First-principles data

| compound | space group | case | expt. | method | cell volume per atom [Å³/atom] |
|---|---|---|---|---|---|
| NbVAu2 | P4/mmm | +1.5% biaxial strain in the (110) plane | - | PET-OMat-S (machine-learned potential) | 16.9 |
| CaPdCoP2 (calcium palladium cobalt phosphide) | #22 | - | - | PET-OMat-S (machine-learned potential) | 15.6 |
| Rb3YI6 (rubidium yttrium iodide) | #148 | - | - | PET-OMat-S (machine-learned potential) | 53.4 |
| Rb2SeCl6 | Fm-3m | - | volume = 27.59 Å³/atom (diffraction) | TM | 26.8 |
| CaMg2Cd3 | P4/mmm | - | - | MACE-MPA-0 (machine-learned potential) | 23.8 |
| ScOF | #62 | - | ScOF (P21/c): volume = 11.46 Å³/atom (diffraction) | PET-OMAD-S (machine-learned potential) | 11.0 |
| Ba4N2HI | #166 | - | - | r2SCAN | 27.9 |
| bixbyite In2O3 | Ia-3 | - | volume = 12.94 Å³/atom (diffraction) | PET-MAD-S 1.6+D3(BJ) (machine-learned potential) | 13.0 |
| intermetallic MgSc2In | #225 | - | - | SevenNet-l3i5 (machine-learned potential) | 22.6 |
| Mg2BN2Cl | #15 | - | Mg2BN2Cl (Pbca): volume = 14.26 Å³/atom (diffraction) | PBEsol | 14.8 |
| intermetallic BaSrCuGa | #160 | - | - | HSEsol | 35.7 |
| SnGe2Sb2Te6 | #160 | under 2 GPa | - | rVV10 | 30.8 |